{"compound": "TiTaCr2N4", "space_group": "P2/m", "system": "at 2.5 GPa", "method": "PBEsol", "density of states within about 0.2 eV of the Fermi energy [states/eV per atom]": 0.399, "spin polarization around the Fermi energy [%]": -21.85, "maximum spin magnetic moment on a single atom [μB]": 2.011}
{"compound": "Al3 La1 Pd1", "space_group": "I4mm", "method": "rev-vdW-DF2", "density of states within about 0.2 eV of the Fermi energy [states/eV per atom]": 0.497}
{"compound": "Mn2Co3Pd3", "space_group": "P-4m2", "system": "on the lattice of Mn2Co3Ni3", "method": "revTPSS", "density of states within about 0.2 eV of the Fermi energy [states/eV per atom]": 1.032, "spin polarization around the Fermi energy [%]": 14.68, "maximum spin magnetic moment on a single atom [μB]": 3.265}
{"compound": "Cr1 H2 Sc1", "space_group": "Pmmm", "method": "PBE", "density of states within about 0.2 eV of the Fermi energy [states/eV per atom]": 0.405, "average Fermi velocity [10⁵ m/s]": 3.282, "spin polarization around the Fermi energy [%]": -12.89, "maximum spin magnetic moment on a single atom [μB]": 1.778}
{"compound": "Co2 Ni1 Si6", "space_group": "Immm", "system": "P = 20 GPa", "method": "LDA", "density of states within about 0.2 eV of the Fermi energy [states/eV per atom]": 0.194}
{"compound": "hcp yttrium", "space_group": "P6_3/mmc", "method": "r2SCAN", "density of states within about 0.2 eV of the Fermi energy [states/eV per atom]": 1.847}
{"compound": "tantalum ditelluride (TaTe2)", "space_group": "R-3m", "method": "LDA", "density of states within about 0.2 eV of the Fermi energy [states/eV per atom]": 0.652, "average Fermi velocity [10⁵ m/s]": 4.931, "Drude plasma energy ħω_p averaged over directions [eV]": 4.149, "intraband plasma frequency ω_p (E ∥ ab) [eV]": 4.762, "unscreened plasma frequency along c [eV]": 2.510, "direction-averaged resistivity scaling figure of merit (ρ_0λ) [10⁻¹⁶ Ω m²]": 14.84, "expt.": "TaTe2 (C2/m): plasma energy 2.83 eV (in the basal plane, 300 K, ab-plane reflectance)"}
{"compound": "ordered Ti0.5Zr0.5N", "space_group": "P-6m2", "method": "LDA", "density of states within about 0.2 eV of the Fermi energy [states/eV per atom]": 0.272, "average Fermi velocity [10⁵ m/s]": 5.142}
{"compound": "copper(II) sulfide (CuS)", "space_group": "P4_2/mmc", "system": "ε = +3% along [110], all other strain components zero", "method": "PW91", "density of states within about 0.2 eV of the Fermi energy [states/eV per atom]": 0.399, "average Fermi velocity [10⁵ m/s]": 6.125}
{"compound": "Mo1 Na1 S3", "space_group": "Pm-3m", "method": "PBE", "density of states within about 0.2 eV of the Fermi energy [states/eV per atom]": 0.564}
{"compound": "Cu3 Ni1 Pt2", "space_group": "P-3m1", "system": "biaxially strained by -1% in the (0001) plane", "method": "PBEsol", "density of states within about 0.2 eV of the Fermi energy [states/eV per atom]": 0.819, "spin polarization around the Fermi energy [%]": -51.12, "maximum spin magnetic moment on a single atom [μB]": 0.709}
{"compound": "Co6 Fe1 Mn1", "space_group": "P4/mmm", "system": "under uniaxial strain of -0.8% in the [110] direction", "method": "LDA", "density of states within about 0.2 eV of the Fermi energy [states/eV per atom]": 1.547, "spin polarization around the Fermi energy [%]": 26.21, "maximum spin magnetic moment on a single atom [μB]": 1.949, "E(ε) − E(0) [meV atom⁻¹]": 0.920, "σ (uniaxial, tension positive) [GPa]": -3.836}
{"compound": "Bi1 O3 Ti1", "space_group": "Pm-3m", "method": "PW91", "density of states within about 0.2 eV of the Fermi energy [states/eV per atom]": 0.463}
{"compound": "I1 Sb1 W1", "space_group": "P-6m2", "system": "using the WBiI cell parameters", "method": "LDA", "density of states within about 0.2 eV of the Fermi energy [states/eV per atom]": 0.987}
{"compound": "FePtNi", "space_group": "P3m1", "system": "+1% biaxial strain in the (0001) plane", "method": "r2SCAN", "density of states within about 0.2 eV of the Fermi energy [states/eV per atom]": 0.789, "average Fermi velocity [10⁵ m/s]": 4.298, "spin polarization around the Fermi energy [%]": -58.98, "maximum spin magnetic moment on a single atom [μB]": 3.075}
{"compound": "Ge1 Ni3 Pd1 Si3", "space_group": "Pm", "method": "r2SCAN", "density of states within about 0.2 eV of the Fermi energy [states/eV per atom]": 0.287}
{"compound": "Mn3 Sn1", "space_group": "P6_3/mmc", "system": "FM state", "method": "PW91", "density of states within about 0.2 eV of the Fermi energy [states/eV per atom]": 0.852, "spin polarization around the Fermi energy [%]": 2.00, "maximum spin magnetic moment on a single atom [μB]": 1.687, "expt.": "Mn3 Sn1 (hexagonal, AB-stacked breathing kagome, P63/mmc): ordered moment 3 μB (for Mn, neutron diffraction)"}
{"compound": "ordered Sr0.5Ca0.5AlO3", "space_group": "P4/mmm", "method": "LDA (VWN)", "density of states within about 0.2 eV of the Fermi energy [states/eV per atom]": 0.643}
{"compound": "Ag1 Al1 Cu1", "space_group": "P3m1", "system": "P = 9 GPa", "method": "r2SCAN", "density of states within about 0.2 eV of the Fermi energy [states/eV per atom]": 0.274, "average Fermi velocity [10⁵ m/s]": 9.615}
{"compound": "alabandite (manganese sulfide)", "system": "P = 12 GPa", "method": "revPBE", "remark": "not the ground state", "density of states within about 0.2 eV of the Fermi energy [states/eV per atom]": 0.602, "average Fermi velocity [10⁵ m/s]": 5.921, "spin polarization around the Fermi energy [%]": -20.01, "maximum spin magnetic moment on a single atom [μB]": 3.726, "expt.": "MnS (α, Fm-3m) at ambient pressure: ordered moment 5 μB (for Mn, 4.2 K)"}
{"compound": "Ni1 Pt1 Si2", "space_group": "Pmn2_1", "system": "biaxially strained by +1.6% in the (100) plane", "method": "PBE", "density of states within about 0.2 eV of the Fermi energy [states/eV per atom]": 0.320, "E(ε) − E(0) [meV atom⁻¹]": 4.294, "average in-plane normal stress (+ tensile, − compressive) [GPa]": 2.707}
{"compound": "MoReS3Te", "space_group": "P3m1", "method": "r2SCAN+rVV10", "density of states within about 0.2 eV of the Fermi energy [states/eV per atom]": 0.322, "spin polarization around the Fermi energy [%]": 54.90, "maximum spin magnetic moment on a single atom [μB]": 0.711}
{"compound": "Au1 In1 O1", "space_group": "P4/mmm", "method": "r2SCAN", "density of states within about 0.2 eV of the Fermi energy [states/eV per atom]": 0.319, "average Fermi velocity [10⁵ m/s]": 6.413}
{"compound": "Cs1 N1 Se1", "space_group": "Amm2", "method": "LDA", "density of states within about 0.2 eV of the Fermi energy [states/eV per atom]": 0.803, "average Fermi velocity [10⁵ m/s]": 3.482}
{"compound": "ordered CdS0.5Se0.25Te0.25", "space_group": "Pmm2", "system": "P = 4.5 GPa", "method": "r2SCAN+rVV10", "density of states within about 0.2 eV of the Fermi energy [states/eV per atom]": 0.134}
{"compound": "ScB3N4", "space_group": "P-6m2", "system": "on the lattice of AlB3N4", "method": "LDA", "density of states within about 0.2 eV of the Fermi energy [states/eV per atom]": 0.145}
{"compound": "TiVO4", "space_group": "Cmmm", "system": "-0.5% biaxial strain in the (010) plane", "method": "PBE", "density of states within about 0.2 eV of the Fermi energy [states/eV per atom]": 0.445, "spin polarization around the Fermi energy [%]": 99.66, "maximum spin magnetic moment on a single atom [μB]": 1.052}
{"compound": "hexagonal BaVSe3", "space_group": "P6_3/mmc", "system": "AFM, alternating (0001) planes", "method": "PBE", "density of states within about 0.2 eV of the Fermi energy [states/eV per atom]": 0.996, "maximum spin magnetic moment on a single atom [μB]": 0.862, "energy relative to the ferromagnetically initialized configuration [meV per V atom]": 57.51}
{"compound": "Al1 B1 P2", "space_group": "P3m1", "method": "LDA", "density of states within about 0.2 eV of the Fermi energy [states/eV per atom]": 0.290}
{"compound": "Al2 Cu1 Ni1", "space_group": "P4/mmm", "system": "biaxially strained by +1.2% in the (001) plane", "method": "PW91", "density of states within about 0.2 eV of the Fermi energy [states/eV per atom]": 0.254, "average Fermi velocity [10⁵ m/s]": 8.685, "E(ε) − E(0) [meV atom⁻¹]": 1.805, "average in-plane normal stress (+ tensile, − compressive) [GPa]": 1.607}
{"compound": "Al2 N1 P1", "space_group": "R-3m", "method": "AM05", "density of states within about 0.2 eV of the Fermi energy [states/eV per atom]": 0.205, "average Fermi velocity [10⁵ m/s]": 8.179}
{"compound": "Cu5 Li3", "space_group": "P3m1", "method": "WC", "density of states within about 0.2 eV of the Fermi energy [states/eV per atom]": 0.335}